Computed values

SevenNet-0 (machine-learned potential) run on hafnium tantalum niobium carbide HfTa2Nb2C5 in Cm, N at the C position (next to 3 Nb and 3 Ta), 1 in every 15 substituted finished: substitution energy E_sub = -0.98 eV
DFT-PBE run on Ge2SiC3(0 1 0) surface in Cm, slab thickness = 4.8 Å finished: E_vac − EF = 4.65 eV
DFT-r2SCAN run on ruthenium nickel germanide RuNiGe2 in Pmn2_1, (0 1 0) surface, slab thickness = 11.2 Å finished: E_vac − EF = 4.51 eV
PET-OMat-S+D3(BJ) (machine-learned potential) run on In2Al3P4As in R3m finished: bulk modulus = 75 GPa
SevenNet-l3i5 (machine-learned potential) run on tin platinum selenide SnPt2Se6 in P-3m1, neutral Sn vacancy, 36-atom simulation cell, with respect to the elemental phases (remark: doubtful: it includes the strain energy of another functional's geometry) finished: formation enthalpy = 2.42 eV
MACE-MPA-0 (machine-learned potential) run on ordered Sc0.5Al0.5N in P3m1, neutral interstitial N, 36-atom simulation cell, with respect to the elemental phases finished: formation enthalpy = 1.81 eV
DFT-PBE run on RuO2 in P42/mnm finished: DOS within ~0.2 eV of EF = 0.554 states/eV per atom
r2SCAN+D3(BJ) run on ZrPtS2Se2 in Pm finished: formation enthalpy = -1.01 eV atom⁻¹
r2SCAN+rVV10 run on intermetallic Co5AgPd in P2_1/m (remark: doubtful: it includes the strain energy of another functional's geometry) finished: energy relative to the composition-weighted average of Co5Pd2 and Co5Ag2 in their R-3m forms = 6.152 meV atom⁻¹
PBE+D3(BJ) run on PbHfNP in R3m, ultrathin sheet, thickness 1 layer finished: DOS within ~0.2 eV of EF = 0.353 states/eV per atom
DFT-HSE06 run on wurtzite InP in P6_3mc, Pb at the In position, 1 in every 18 substituted finished: cell spin magnetic moment = 1 Bohr magnetons, largest atomic spin magnetic moment = 0.083 Bohr magnetons
DFT (LDA) run on ordered ZnS0.25Se0.25Te0.5 in Amm2, neutral Te vacancy, 32-atom simulation cell, with respect to the elemental phases (remark: doubtful: it includes the strain energy of another functional's geometry) finished: formation enthalpy = 3.75 eV
DFT-r2SCAN run on Mn2SbPSe6 in R3, ultrathin sheet, 2L finished: DOS within ~0.2 eV of EF = 0.295 states/eV per atom, spin polarization near the Fermi level = 98.78 %, largest atomic spin magnetic moment = 4.048 Bohr magnetons
DFT-PBEsol run on titanium sulfide TiS2 in P-3m1, ultrathin sheet, 2L finished: computed VBM–CBM gap = 0.00 eV; vs experiment: TiS2 (P-3m1): band gap 1.0 eV (film, 1 layer, ARPES)
r2SCAN+rVV10 run on ordered NbS0.5Se1.5 in P3m1, neutral Nb vacancy (next to 3 S and 3 Se), 24-atom simulation cell (remark: doubtful) finished: DOS within ~0.4 eV of EF = 0.584 states/eV per atom
DFT-PBEsol run on TaVSb2O10 in Cm finished: mean bond length at the Ta site for 6-fold coordination = 1.995 angstrom, mean bond length at the V site for 6-fold coordination = 1.915 angstrom